Computed values

Measurements on SiO2 (P3121) find a volume of 12.62 Å³/atom (diffraction). Within Vashishta (force field), SiO2 (P6322) is found to have an atomic volume of 15.1 A^3/atom.

Within r²SCAN, InAl3SbAs3 (P3m1) is found to have an atomic volume of 25.8 A^3/atom.

Within PBEsol, ScPt5Sb (P4/mmm) (+2.4% axial strain in the [100] direction) is found to have an atomic volume of 17.1 A^3/atom.

Experimentally, unstrained In2S3 (R-3c) has a volume of 21.83 Å³/atom (diffraction). corundum-type In2S3 (-1% axial strain in the [11-20] direction) was studied in PBEsol, where its atomic volume equals 21.9 A^3/atom.

NbCoCu4 (F-43m) was studied in MACE-MPA-0 (machine-learned potential), where its atomic volume equals 12.7 A^3/atom.

Experiment gives C18H12N4 (P-1) at ambient pressure a volume of 11.19 Å³/atom (295 K, diffraction). C18H12N4 (P-1) (at 0.5 GPa) was studied in r2SCAN+D3(BJ), where its atomic volume equals 10.1 A^3/atom.

Co3Ni9O16 (P-4m2) was studied in PBE+U, where its atomic volume equals 10.1 A^3/atom.

In the lab, unstrained ZrB12 (Fm-3m) shows a volume of 7.81 Å³/atom (140 K, diffraction). Within MACE-MPA-0 (machine-learned potential), ZrB12 (Fm-3m) ((001) biaxial strain, ε = -1%) is found to have an atomic volume of 7.8 A^3/atom.